Simulation summary

Calculations on AsFeNi (P-62m, hexagonal) with WC (remark: not the ground state) yield a volume of 12 Å³/atom.

With r2SCAN+D3(BJ), we obtain for sulfur (C2/c, monoclinic) (pressurized to 4 GPa) a volume of 21 Å³/atom. In experiments on S (Fddd) at ambient pressure, the volume is 25.78 Å³/atom (diffraction).

With LDA, we obtain for CGe5Si8 (R3m, rhombohedral) (biaxial ε_∥ = -3%, (0001) plane) a density of states within about 0.4 eV of the Fermi level of 0.103 states/eV per atom.

With PET-OMat-S (machine-learned potential), we obtain for Al3Ge2SiSr3Zn6 (C2, monoclinic) an energy of formation of -0.3 eV/atom.

Calculations on Hf2Mn3Nb (R-3m, rhombohedral) with r2SCAN yield a bulk modulus of 121 GPa.

With LDA, we obtain for S4Sn3Zn (Pm-3m, cubic) an energy of formation of -0.4 eV/atom.

Calculations on CaIn2Te4 (I422) with PET-OMAD-S (machine-learned potential) yield a volume of 32 Å³/atom.

With HSE06@PBE, we obtain for B3GaN4 (Imm2, orthorhombic) a theoretical smallest direct gap of 3.624 eV.

With PET-OMAD-S (machine-learned potential), we obtain for Ag2AuNi3Pd3Sn6 (R3, rhombohedral) (biaxial ε_∥ = -1%, (10-10) plane) a volume of 18 Å³/atom.

With r2SCAN+rVV10, we obtain for ZrNiCuSi2 (I-4m2) a volume of 14 Å³/atom.

Calculations on Co2Ga2Se5 (P-3m1, trigonal) with rVV10 yield an elastic constant C44 of 12.35 GPa and a Poisson's ratio (Hill average) of 0.294.

With LDA, we obtain for C2Mn3Zn (P63/mmc, hexagonal) (spin-unpolarized) a density of states within about 0.4 eV of the Fermi level of 1.162 states/eV per atom.